Computed values

When sulvanite-type Cu3TaSe4 (space group P-43m) is calculated with DD-RSH-CAM with spin-orbit coupling, the calculated energy band gap is 2.87 eV. As measured, it has a band gap of 2.43 eV (powder, optical absorption).
We ran the study of a defect (r²SCAN+rVV10, against HSE06's band edges) on the point defect Sn$_{\mathrm{Se}}$ in Cd$_2$HgSe$_3$ (space group #9) and found that its mid-gap defect formation energy in the most favourable chemical-potential limit is 0.94 eV and its ΔH$_f$ of the defect at E$_F$ = E$_{VBM}$ + E$_g$/2 on its energetically preferred site, in its most favorable growth limit is 0.94 eV.
We ran HSE on Cu$_{16}$La$_7$LuO$_{32}$ (space group #5) and found that its calculated energy band gap is 2.09 eV.
We ran r²SCAN on Cd2GeSiP4 (space group I-4) and found that its calculated density is 4.27 g cm⁻³, its decomposition energy ΔE$_d$ (compound minus competing phases) is 0 meV per atom and its crystal binding energy relative to isolated atoms is 3.26 eV/atom.
When RhSiY (space group #62) is calculated with r²SCAN, the ⟨γ⟩_Wulff is 1.43 J/m2, the relative area of the most exposed facet family in the Wulff construction is 37 %, the equilibrium crystal shape (ECS) flatness is 1.06, the Wulff shape elongation is 1.21, the equilibrium morphology sphericity is 0.93 and the E$_f$ of a 5 nm nanoparticle is -0.904 eV/atom.
We ran r²SCAN on argyrodite Ag$_9$GaSe$_6$ (space group #198) and found that its minimum anti-site pair energy is 1.95 eV.
We ran r²SCAN on Ruddlesden-Popper bilayer calcium ruthenate and found that its V/N is 12.1 A^3/atom.
We ran DD-r²SCANH with spin-orbit coupling on AgO$_6$TaW (space group #146) and found that its minimum direct energy gap less the fundamental gap with the dielectric-dependent hybrid DD-r²SCANH is 0.14 eV.
When GaSc$_2$Te (space group #194) is calculated with r²SCAN+rVV10, the net magnetization is 0.00 Bohr magnetons per atom.
We ran r²SCAN on Co$_2$FeMn (111) (space group #123) and found that its specific surface energy is 2.64 J/m2.
When NbTcBe4 (space group F-43m) is calculated with r²SCAN, the net magnetization is 0.00 Bohr magnetons per atom.
When CuIrO$_4$ (space group #65) is calculated with r²SCAN, the K$_0$ is 208 GPa.